{"formula": "anti-rutile Ti₂N", "xc": "r²SCAN", "ρ × λ parallel to the c axis [10⁻¹⁶ Ω m²]": 7.356}
{"formula": "cubic InNa", "sg": "Fd3̄m", "case": "(001) biaxial strain, ε = +1.2%", "xc": "GGA-PBEsol", "volumetric mass density [g/cc]": 4.645, "avg. NN distance rNN [Å]": 3.175, "distance from indium to the closest atom in its first coordination shell [Å]": 3.175, "longest In–neighbour distance in the first coordination sphere [Å]": 3.175, "(001) out-of-plane strain [%]": -1.555, "experiment": "unstrained InNa (B32, Fd-3m): density = 4.7 g/cm³"}
{"formula": "tetragonal ordered ZnS₀.₅Se₀.₅", "sg": "P4̄m2", "case": "(001) biaxial strain, ε = +4.5%", "xc": "GGA-PBEsol", "c33 [GPa]": 72.61, "c44 [GPa]": 42.88, "E_strain [meV atom⁻¹]": 19.24, "average of the two in-plane principal stresses (tension taken as positive) [GPa]": 3.337, "ν_VRH": 0.291, "isotropic aggregate VP [km/s]": 4.656}
{"formula": "2H-Si", "case": "(101̄0) biaxial strain, ε = -3%", "xc": "GFN1-xTB (tight binding)", "mean atomic volume [Å³ per atom]": 21.2, "experiment": "unstrained Si (Fd-3m): volume = 20.02 Å³/atom (diffraction)"}
{"formula": "tetragonal WGeV", "sg": "I4mm", "xc": "GGA-PBEsol", "mean atomic volume [Å³ per atom]": 14.2}
{"formula": "2H-AlN", "case": "P = 4 GPa", "xc": "PET-OMat-S (machine-learned potential)", "lowest zone-centre optic mode frequency (negative when imaginary) [cm-1]": 229.5}
{"formula": "Na3As-type Li₃P", "case": "(112̄0) biaxial strain, ε = +0.5%", "xc": "WC", "average electron effective mass [m₀]": 0.29}
{"formula": "tetragonal ordered GaAs₀.₇₅Sb₀.₂₅", "sg": "I4̄2m", "xc": "GGA-PBEsol", "c33 [GPa]": 100.7, "c44 [GPa]": 49.88, "ν_VRH": 0.245, "Vickers hardness predicted by an empirical model [GPa]": 5.953, "isotropic aggregate VP [km/s]": 4.652, "isotropic aggregate VS [km/s]": 2.703}
{"formula": "wurtzite BP", "sg": "P63mc", "case": "+2.4% biaxial strain in the (11-20) plane", "xc": "MACE-MPA-0+D3(BJ) (machine-learned potential)", "mean atomic volume [Å³ per atom]": 11.9, "experiment": "unstrained BP (F-43m): volume = 11.68 Å³/atom (diffraction)"}
{"formula": "SrCaTe2", "sg": "P4/mmm", "xc": "GGA-PBEsol", "polycrystalline shear modulus in the Voigt-Reuss-Hill approximation [GPa]": 23.40, "VRH Young's modulus [GPa]": 58.25, "highest Γ-point phonon frequency of the simulation cell [cm-1]": 146.9, "mixing energy relative to SrTe and CaTe in the Fm3̄m structure [meV atom⁻¹]": 20.42, "ν_VRH": 0.244, "isotropic aggregate VP [km/s]": 3.830}
{"formula": "rhombohedral NaNGeO", "sg": "R3m", "xc": "WC", "mean atomic volume [Å³ per atom]": 17.7}
{"formula": "CrB-type CaSi", "sg": "Cmcm", "case": "ε_biax = +1.6% in the (001) plane, all other strains zero", "xc": "GGA-PBEsol", "near-Fermi-level density of states (DOS, window half-width ≈ 0.2 eV) [states/eV per atom]": 0.471, "mean Fermi velocity ⟨vF⟩ [10⁵ m/s]": 3.743, "direction-averaged ωp [eV]": 3.002, "orientationally averaged ρλ figure of merit [10⁻¹⁶ Ω m²]": 24.80, "E_strain [meV atom⁻¹]": 4.678, "average of the two in-plane principal stresses (tension taken as positive) [GPa]": 1.965}